DFT results

1. AlCuPtIr [F-43m, No. 216]: MACE-MPA-0 (machine-learned potential) volume 13.7 Å³ per atom
2. Zr2Se3Te [P3m1, No. 156]: r²SCAN+D3(BJ) volume 26.8 Å³ per atom
3. Mg3Ge2CN6 [C2/m, No. 12]: r2SCAN volume 12.2 Å³ per atom
4. MgScPdNi [F-43m]: r²SCAN+rVV10 volume 15.7 Å³ per atom
5. CaIrSn [P4/nmm], at 4.5 GPa: PBEsol volume 21.3 Å³ per atom
6. Al2GaN3 [P63mc, No. 186], (0001) in-plane biaxial strain of +1%: r2SCAN volume 10.9 Å³ per atom
7. Al2CuPd [Fm-3m, No. 225]: r2SCAN volume 13.6 Å³ per atom
8. Al2Mo [Cmmm, No. 65]: HSE12s volume 14.9 Å³ per atom
9. SnBe2GeAs4 [I-4, No. 82]: PBEsol volume 20.7 Å³ per atom
10. CuAu [Pm-3m, No. 221]: r2SCAN volume 14.5 Å³ per atom [experiment: CuAu (P4/mmm): volume 14.39 Å³/atom (diffraction)]
11. GaAlSeS [Pm, No. 6]: PET-OMat-S+D3(BJ) (machine-learned potential) volume 23.0 Å³ per atom
12. MoO3 [P63], +1.2% biaxial strain in the (10-10) plane: PBEsol volume 12.4 Å³ per atom [experiment: unstrained MoO3 (Pnma): volume 12.69 Å³/atom (diffraction)]
13. Ga2Al3PBi4 [R3m, No. 160]: PBEsol+D3(BJ) volume 28.3 Å³ per atom
14. SrMg6Ga2 [P4/mmm]: SCAN volume 23.4 Å³ per atom
15. L10 PtFe, +1% axial strain in the [100] direction: r2SCAN volume 14.0 Å³ per atom [experiment: unstrained PtFe (P4/mmm): volume 13.70 Å³/atom (diffraction)]
16. SnHgSe [P3m1, No. 156]: HSE06 volume 29.9 Å³ per atom
17. InMn2AgTe4 [I-42m, No. 121], (001) in-plane biaxial strain of +1.5%: MS0 volume 32.5 Å³ per atom
18. Ag2O3 [Fdd2, No. 43], +1.5% axial strain in the [001] direction: SevenNet-l3i5+D3(BJ) (machine-learned potential) volume 12.8 Å³ per atom [experiment: unstrained Ag2O3 (Fdd2): volume 12.36 Å³/atom (diffraction)]
19. ScSbSe3 [P21/m, No. 11], +2% axial strain in the [100] direction: r²SCAN+D3(BJ) volume 26.4 Å³ per atom
20. Sn5Si3 [Amm2]: rVV10 volume 30.1 Å³ per atom
21. RhPd3 [I4/mmm]: r²SCAN+rVV10 (remark: doubtful) volume 14.5 Å³ per atom
22. Al5Cu [P-1, No. 2]: optB86b-vdW volume 15.5 Å³ per atom
23. NaBiTe2 [R-3m]: rev-vdW-DF2 volume 33.6 Å³ per atom
24. CuPt-ordered Ga2PAs [R3m]: r2SCAN volume 21.4 Å³ per atom